{"compound": "Co3Ru2Si10", "space_group": "No. 139", "method": "DFT-r2SCAN", "volume [Å³ per atom]": 13.4}
{"compound": "24R-SiC", "space_group": "No. 160", "system": "+1.2% uniaxial strain along [1-100]", "method": "DFT-PBE", "volume [Å³ per atom]": 10.6, "experiment": "unstrained SiC (24-layer polytype, R3m): volume 10.37 Å³/atom (diffraction)"}
{"compound": "Li2NbOsO6", "space_group": "No. 146", "system": "-1.6% biaxial strain in the (0001) plane", "method": "DFT-PBEsol", "remark": "doubtful", "volume [Å³ per atom]": 10.1}
{"compound": "orthorhombic ZnCl2", "system": "-2.4% uniaxial strain along [010]", "method": "DFT-PBEsol", "volume [Å³ per atom]": 25.0, "experiment": "unstrained ZnCl2 (P21/c): volume 25.10 Å³/atom (diffraction)"}
{"compound": "SbB3O6", "space_group": "No. 5", "method": "LAK", "volume [Å³ per atom]": 11.1}
{"compound": "HfZrO4", "space_group": "No. 59", "system": "-0.8% biaxial strain in the (001) plane", "method": "MACE-MPA-0 (machine-learned potential)", "volume [Å³ per atom]": 11.4}
{"compound": "face-centered cubic Ti", "method": "DFT-PBE", "volume [Å³ per atom]": 17.3, "experiment": "Ti (P63/mmc): volume 17.64 Å³/atom (diffraction)"}
{"compound": "Pb2ZrTiO6", "space_group": "No. 25", "system": "+1.5% biaxial strain in the (010) plane", "method": "MACE-MPA-0 (machine-learned potential)", "remark": "doubtful: it relaxed to a cell whose proportions differ from the given one's by over 8%", "volume [Å³ per atom]": 15.0}
{"compound": "Cd3TeS2", "space_group": "No. 36", "method": "Stillinger-Weber (force field)", "volume [Å³ per atom]": 27.6}
{"compound": "spinel Na2MoO4", "system": "-1% biaxial strain in the (001) plane", "method": "DFT-PBEsol", "volume [Å³ per atom]": 13.2, "experiment": "unstrained Na2MoO4 (Fd-3m): volume 13.50 Å³/atom (298 K, diffraction)"}
{"compound": "SrPbHf2O6", "space_group": "P4/mmm", "method": "MACE-MPA-0 (machine-learned potential)", "volume [Å³ per atom]": 14.3}
{"compound": "NaPb3", "space_group": "No. 221", "method": "DFT-r2SCAN", "volume [Å³ per atom]": 29.2, "experiment": "volume 28.93 Å³/atom (diffraction)"}